{"formula": "Zr3Ni3Sb4", "sg": "I-43d", "xc": "DFT (r2SCAN)", "average volume per atom [Å3/atom]": 18.8, "experiment": "volume = 18.60 Å³/atom (295 K, diffraction)"}
{"formula": "Ag8 Al6 Cd1 F32 Tc1", "sg": "#2", "xc": "DFT (r2SCAN)", "average volume per atom [Å3/atom]": 12.4}
{"formula": "Ir3 Pd13 Sb16", "sg": "#164", "xc": "DFT (r2SCAN)", "average volume per atom [Å3/atom]": 20.4}
{"formula": "C3 N1 Re6", "sg": "#187", "xc": "DFT (r2SCAN)", "average volume per atom [Å3/atom]": 11.1}